Calculated properties

## C14 SrMg2 (No. 194)
PBEsol results
lattice constant a: 6.422 Å
lattice constant c: 10.23 Å
experiment: a = 6.426, c = 10.473 Å (C14)

## CsAgF3 perovskite
PBE results
lattice constant a: 6.540 Å
lattice constant c: 8.790 Å
experiment: a = 6.489, c = 8.52 Å (powder, X-ray diffraction)

## MnGa4 (No. 166), substitutional Mo impurity at the Mn site, substitution level 1/6
PBE results
lattice constant a: 7.998 Å
lattice constant c: 4.895 Å
mean distance from the doped site to its 8 nearest neighbours: 2.516 Å
change in volume per atom: 2.383 %

## In3Ga2AlSb6 (P1)
PBEsol results
lattice constant a: 4.467 Å
lattice constant b: 7.772 Å
lattice constant c: 11.84 Å

## ordered Hg0.8Zn0.2Te (No. 8), substitutional Sb impurity at the Te site (site 5 of 5), substitution level 1/15
PBE results
lattice constant a: 8.030 Å
lattice constant b: 4.642 Å
lattice constant c: 19.12 Å
mean distance from the doped site to its 4 nearest neighbours: 2.760 Å
change in volume per atom: -0.399 %

## Cu5ZnS4Te2 (No. 156), substitutional Sb impurity at the Te site (5-fold site), substitution level 1/6
PBE results
lattice constant a: 3.842 Å
lattice constant c: 19.56 Å
mean distance from the doped site to its 5 nearest neighbours: 2.624 Å
change in volume per atom: -0.991 %

## MgCdZnO3 (No. 156), substitutional Cu impurity at the Zn site, substitution level 1/4
PBEsol results
lattice constant a: 3.121 Å
lattice constant c: 7.699 Å
mean distance from the doped site to its 6 nearest neighbours: 2.159 Å
change in volume per atom: 0.001 %

## MgCl2 (P42/mnm), S substituting for Cl, under -1% of biaxial strain in the (001) plane, 1 in 16
PBE results
lattice constant a: 5.954 Å
lattice constant c: 3.774 Å
mean distance from the doped site to its 3 nearest neighbours: 2.539 Å
change in volume per atom: 0.361 %

## inverse spinel Cd2SnO4 (No. 74), substitutional Sb impurity at the Cd site (4-fold site), substitution level 1/8
PBE results
lattice constant a: 6.732 Å
lattice constant b: 6.554 Å
lattice constant c: 9.499 Å
mean distance from the doped site to its 4 nearest neighbours: 2.200 Å
change in volume per atom: 2.061 %

## PbSb2Te4 (No. 166)
r²SCAN+rVV10 results
lattice constant a: 4.367 Å
lattice constant c: 42.40 Å
experiment: a = 4.35, c = 41.712 Å (X-ray diffraction)

## La2Ti2O7 (Cmc21), Nb substituting for Ti (site 2 of 2), 1 in 8
r2SCAN results
lattice constant a: 3.943 Å
lattice constant b: 25.71 Å
lattice constant c: 5.554 Å
mean distance from the doped site to its 5 nearest neighbours: 1.974 Å
change in volume per atom: 0.845 %

## Ga3PSb2 (No. 156)
PBE results
lattice constant a: 4.218 Å
lattice constant c: 20.91 Å

## AlCu (No. 166), substitutional Fe impurity at the Al site, substitution level 1/16
PBE results
lattice constant a: 2.745 Å
lattice constant c: 12.49 Å
mean distance from the doped site to its 12 nearest neighbours: 2.651 Å
change in volume per atom: -1.752 %

## Sn3GeS4Se4, isolated sheet
PBEsol results
lattice constant a: 7.336 Å
mean distance to the nearest neighbour: 2.544 Å
height between the outermost atoms: 3.084 Å
mean distance from S to its 3 nearest neighbours: 2.558 Å

## ThCoSi3 (I4mm), As substituting for Si (5-fold site), 1 in 15
r2SCAN results
lattice constant a: 4.166 Å
lattice constant c: 9.502 Å
mean distance from the doped site to its nearest neighbour: 2.311 Å
change in volume per atom: 0.987 %

## YSc4N5 (No. 87), substitutional O impurity at the N site (next to 4 Sc and 2 Y), doped with 20% oxygen
r2SCAN results
lattice constant a: 7.260 Å
lattice constant c: 4.554 Å
mean distance from the doped site to its 6 nearest neighbours: 2.337 Å
change in volume per atom: -1.130 %